Computed values

| formula | symmetry | case | method | remark | result | measured |
|---|---|---|---|---|---|---|
| tetragonal AgCd2Fe | P4/mmm | - | DFT (r2SCAN) | - | longitudinal sound velocity v_l (polycrystalline) 3.559 km s⁻¹; transverse sound velocity v_t of the polycrystalline aggregate 1.409 km s⁻¹; elastic-constant Debye temperature T_D 183.2 K | - |
| tetragonal ordered Zr0.5Ti0.5PtSi | P-4m2 | -2.4% (100) biaxial strain | hybrid DFT (HSE06) | - | calculated energy gap 1.61 eV | - |
| hexagonal Y2CN2O2 | P6_3/mmc | - | revTPSS | doubtful: it includes the strain energy of another functional's geometry | formation enthalpy -2.23 eV atom⁻¹ | - |
| Nb5Mo3 | P4/mmm | - | r²SCAN+SOC | - | mean density of states in a window of roughly ±0.2 eV centred on E_F 0.815 states/eV per atom | - |
| Mg2AgAlSe4 | I-42m | - | PET-OMAD-S (machine-learned potential) | - | lowest zone-centre optic mode frequency (negative when imaginary) 45.42 cm^-1 | - |
| cubic TaAlBa2O6 | Fm-3m | under uniaxial strain of +1.5% in the [001] direction, other dimensions fixed | HSE06+BSE | - | binding energy of the first direct exciton 0.731 eV; refractive index at 589 nm including excitonic effects 2.247 | - |
| trigonal TiWNb2C4 | P3m1 | - | DFT (LDA) | - | formation enthalpy -0.21 eV atom⁻¹ | - |
| BaSr2Ca3Mg6 | C2/m | - | HISS+SOC | - | mean density of states in a window of roughly ±0.4 eV centred on E_F 0.731 states/eV per atom; formation energy referenced to the P4/mmm phases of BaCaMg2 and SrCaMg2 1.947 meV atom⁻¹ | - |
| rhombohedral ZnRuSrH6 | R3m | - | PET-OMat-S+D3(BJ) (machine-learned potential) | - | formation enthalpy -0.30 eV atom⁻¹ | - |
| tetragonal MnBaGe | P4/nmm | - | DFT (LDA) | - | magnetization M 1.09 μB per atom | - |
| PbSe2 | I4/mcm | - | hybrid DFT (HSE06) | - | calculated smallest valence-to-conduction band gap at the same k-point 0.761 eV | - |
| tetragonal NbLi3O4 | I4/mmm | +1.5% (110) biaxial strain | B3PW91 | - | calculated smallest valence-to-conduction band gap at the same k-point 2.996 eV; total energy per atom referenced to zero strain 2.410 meV atom⁻¹; avg. in-plane stress (+ = tension) 3.309 GPa | - |
| tetragonal In2CdZr | P4/mmm | - | WC | - | mean density of states in a window of roughly ±0.2 eV centred on E_F 0.344 states/eV per atom | - |
| cubic Ni4PdSc | F-43m | - | AM05 | - | formation enthalpy -0.38 eV atom⁻¹ | - |
| tetragonal ordered Sn0.25Si0.75S2 | P-4 | - | WC | doubtful: it includes the strain energy of another functional's geometry | formation enthalpy -0.57 eV atom⁻¹ | - |
| monoclinic Cu3NaO2 | P2 | - | MACE-MPA-0 (machine-learned potential) | - | B_0 62 GPa | - |
| rhombohedral CrB2 | R-3m | - | PET-OMat-S (machine-learned potential) | - | formation enthalpy -0.41 eV atom⁻¹ | CrB2 (P6/mmm): formation enthalpy = -0.434 eV/atom (298 K) |
| trigonal HfMo3S7Te | P3m1 | - | rVV10 | - | B_0 53 GPa | - |
| Ba2MgCdPt4In2 | C222 | - | SevenNet-0 (machine-learned potential) | - | B_0 65 GPa | - |
| tetragonal GaNaGeO4 | I-4 | - | DFT (PBEsol) | - | electron effective mass m* 0.41 m0 | - |
| orthorhombic AlWO4 | Cmmm | -3% [001] uniaxial strain | rMS-RPBEl | - | atomic volume 10.0 Å³/atom | unstrained AlWO4 (C2/m): volume = 9.78 Å³/atom (diffraction) |
| orthorhombic ordered Mo1.5W0.5N | Pmm2 | - | hybrid DFT (HSE06) | - | mean density of states in a window of roughly ±0.2 eV centred on E_F 0.282 states/eV per atom | - |
| cubic MnTiBa2O6 | Fm-3m | - | hybrid DFT (HSE06) | not the ground state | calculated energy gap 2.35 eV | - |
| triclinic ordered Al0.5Ga1.5Te3 | P1 | - | PBEsol+D3(BJ) | - | atomic volume 29.0 Å³/atom | - |